DFT results

1. hexagonal diplatinum silicide: rev-vdW-DF2 density of states within about 0.2 eV of the Fermi energy 0.204 states/eV per atom
2. W3MoS8 [P-6m2]: B3LYP computed Eg (direct) 2.498 eV [experimental value: Mo0.25W0.75S2 (alloy, P63/mmc): optical gap 1.9 eV (1 layer, reflectance contrast at room temperature)]
3. IrCoNiSi6 [I4mm], (001)-plane biaxial strain: +1.5%: AM05 density of states within about 0.2 eV of the Fermi energy 0.287 states/eV per atom
4. 2H-silicon carbide [P6_3mc]: WC mean atomic volume 10 A^3/atom [experimental value: volume 10.34 Å³/atom (diffraction)]
5. BeHg2Cd2Te5 [R3m]: GGA-PBE mean atomic volume 34 A^3/atom
6. NaCoF4 [Pbcn]: PBE+U lattice constant a 5.024 Å, cell length b 5.666 Å, unit cell dimension c 10.95 Å [experimental value: a = 4.965, b = 5.516, c = 10.8 Å (Guinier X-ray powder diffraction, on the paper's own axes)]
7. HfTiN2 [P4/mmm]: rSCAN density of states within about 0.2 eV of the Fermi energy 0.398 states/eV per atom, Fermi velocity averaged over the Fermi surface 7.535 10⁵ m/s
8. SnGeSiO6 [P2]: r²SCAN+rVV10 (remark: doubtful) hole eff. mass (directional harmonic avg.) 2.770 m_0
9. ScHF2 [P4/mmm]: GGA-PBEsol (remark: doubtful) me* 1.92 m_0
10. cubic lead zirconate: GGA-PBEsol computed bandgap 2.2 eV
11. HfPdSe4 [P2/m], lattice parameters set to HfPdTe4 values: rev-vdW-DF2 ⟨dNN⟩ 2.635 Å, ⟨d⟩ from the Se site to its 3 NNs 2.677 Å
12. pretulite (scandium phosphate), uniaxial ε_[110] = +1.5%, ε⊥ = 0: r2SCAN meta-GGA computed bandgap 5.2 eV [experimental value: unstrained ScPO4 (I41/amd): optical gap 7.5 eV (powder, exciton peak in VUV luminescence excitation spectrum)]
13. NaLaTi2Se6 [Amm2]: GGA-PBE ΔHf -1.2 eV atom⁻¹
14. HgZnSeTe [R3m]: Stillinger-Weber (force field) mean atomic volume 28 A^3/atom
15. Al2B4N3As3 [Amm2]: r²SCAN+rVV10 hole eff. mass (directional harmonic avg.) 0.570 m_0
16. Al4Te2SeS [P3m1]: PBEsol0 computed Eg (direct) 2.726 eV
17. HfZr2N3 [Cm], ε_[001] = -1.2%, uniaxial: GGA-PBEsol mean atomic volume 12 A^3/atom
18. K2NiF4-type Sr2MnO4, P = 6 GPa: GGA-PBE lattice constant a 3.781 Å, unit cell dimension c 12.37 Å, theoretical density 5.525 g/cm^3, ⟨dNN⟩ 2.066 Å, ⟨d⟩ from the Mn site to its 6 NNs 1.906 Å [experimental value: Sr2MnO4 (β, K2NiF4 type, I4/mmm) at ambient pressure: a = 3.787, c = 12.496 Å (data taken at 300 and 4.2 K, neutron powder diffraction)]
19. beryllium selenide (BeSe) [F-43m], lattice parameters set to BeS values: PET-OMAD-S (machine-learned potential) G_VRH 60.93 GPa, VRH Young's modulus 161.0 GPa, C11 203.2 GPa, C12 124.0 GPa, C44 81.32 GPa, Poisson's ratio (Hill) 0.322
20. Y3Sc2InN6 [Pm], shear strain of +5.4% between the [100] and [010] directions: GGA-PBE me* 0.25 m_0
21. KBiO2 [R-3m]: GGA-PBE computed bandgap 0.9 eV
22. AuHg [P6_3/mmc]: PBE+D3(BJ) ΔHf 0.0 eV atom⁻¹
23. InAlN2 [P3m1]: PET-OMAD-S (machine-learned potential) mean atomic volume 13 A^3/atom
24. Sn2S3Se [P2_1/m]: LDA+SOC (remark: doubtful: it includes the strain energy of another functional's geometry) ΔHf -0.5 eV atom⁻¹
25. Sb2Te3 [R-3m]: r²SCAN+D3(BJ) mean atomic volume 33 A^3/atom [experimental value: volume 31.24 Å³/atom (diffraction)]
26. Hf3Si3N8 [R3]: vdW-DF-cx me* 1.06 m_0
27. In2MnSnTe4 [I-42m]: HSE03 maximum local spin moment 4.398 μ_B
28. rock-salt cadmium sulfide: r²SCAN+rVV10 ΔHf -0.8 eV atom⁻¹ [experimental value: CdS (P63mc): formation enthalpy -144 kJ/mol, or -0.746 eV/atom (298 K)]
29. La2CrO6 [I-42m]: GGA-PBE (remark: doubtful) hole eff. mass (directional harmonic avg.) 2.489 m_0
30. Na3OI [Pm-3m]: DFT-LDA mean atomic volume 19 A^3/atom
31. Ca6SnBiN2 [Fm-3m]: r2SCAN meta-GGA density of states within about 0.2 eV of the Fermi energy 0.440 states/eV per atom
32. lithium indium tungstate (LiInW2O8) [P2]: WC computed bandgap 3.0 eV